Simulation summary

Q: What does DSH give for S substituting for Se (10-fold site) in Sr2Bi2O2Se3 (C2/m) (1 in 9)?
A: The computed largest eigenvalue gap in the neighborhood of the Fermi level is 1.911 eV and the computed HOMO-LUMO gap is 1.911 eV.

Q: What does HSE06+D3(BJ) give for a neutral O interstitial in CrS2 (R3m) (48-atom cell)?
A: The computed largest eigenvalue gap in the neighborhood of the Fermi level is 0.908 eV and the computed HOMO-LUMO gap is 0.908 eV.

Task: estimate the HISS result for rutile GeO$_2$ (P4$_2$/mnm).
Answer: computed largest eigenvalue gap in the neighborhood of the Fermi level 5.408 eV and computed HOMO-LUMO gap 5.408 eV
In experiments on it, the band gap is 4.68 eV (rutile, 10 K, optical absorption).

Q: What does HSE06 give for W$_{\mathrm{Mg}}$ in alpha-Mg$_3$N$_2$ (1 in 24)?
A: The computed largest eigenvalue gap in the neighborhood of the Fermi level is 1.619 eV, the computed HOMO-LUMO gap is 0.431 eV and the total magnetization of the cell is 2 μB.
In experiments on undoped Mg3N2 (anti-bixbyite, Ia-3), the band gap is 2.8 eV.

Task: estimate the r2SCAN result for As$_{\mathrm{Ga}}^{0}$ (site 2 of 4) in ordered Ga$_{0.8}$Al$_{0.2}$As$_{0.2}$Sb$_{0.8}$ (Imm2) (50-atom cell).
Answer: computed largest eigenvalue gap in the neighborhood of the Fermi level 0.347 eV and computed HOMO-LUMO gap 0.347 eV

Task: estimate the evGW@r²SCAN result for V$_{\mathrm{F}}^{0}$ in CdKCO$_3$F (P$\bar{6}$c2) (42-atom cell).
Answer: computed largest eigenvalue gap in the neighborhood of the Fermi level 2.767 eV and computed HOMO-LUMO gap 2.712 eV
Measurements on undoped CdKCO3F (P-6m2) find an optical gap of 5.11 eV (powder, diffuse reflectance).

Task: estimate the PBEsol result for V$_{\mathrm{At}}^{0}$ (1-fold site) in HfAt$_4$ (P$\bar{1}$) (30-atom cell) (remark: doubtful).
Answer: computed largest eigenvalue gap in the neighborhood of the Fermi level 0.847 eV

Task: estimate the HSE06 result for Te$_{\mathrm{Br}}$ (next to 2 Be) in BeCsBr$_3$ (Cmc2$_1$) (1 in 18).
Answer: computed largest eigenvalue gap in the neighborhood of the Fermi level 3.060 eV, computed HOMO-LUMO gap 1.809 eV, total magnetization of the cell 1 μB and highest spin magnetic moment among all atomic sites 0.584 μB

Task: estimate the BEEF-vdW result for Ni substituting for Cd in wurtzite CdS (P63mc) (1 in 18).
Answer: computed largest eigenvalue gap in the neighborhood of the Fermi level 0.350 eV and computed HOMO-LUMO gap 0.000 eV
Experimentally, undoped CdS (P63mc) has a band gap of 2.4 eV (bulk).

Q: What does HSE06+D3(BJ) give for V$_{\mathrm{Ga}}^{0}$ in ordered In$_{0.75}$Ga$_{0.25}$Se (R3m) (32-atom cell)?
A: The computed largest eigenvalue gap in the neighborhood of the Fermi level is 0.327 eV and the computed HOMO-LUMO gap is 0.000 eV.

Task: estimate the DD-PBE0 result for RhNaRb$_2$Br$_6$ (P$\bar{3}$m1).
Answer: computed largest eigenvalue gap in the neighborhood of the Fermi level 4.336 eV and computed HOMO-LUMO gap 4.336 eV

Task: estimate the DD-PBE0+SOC result for ordered ZnS$_{0.5}$Se$_{0.375}$Te$_{0.125}$ (P3m1).
Answer: computed largest eigenvalue gap in the neighborhood of the Fermi level 0.955 eV and computed HOMO-LUMO gap 0.955 eV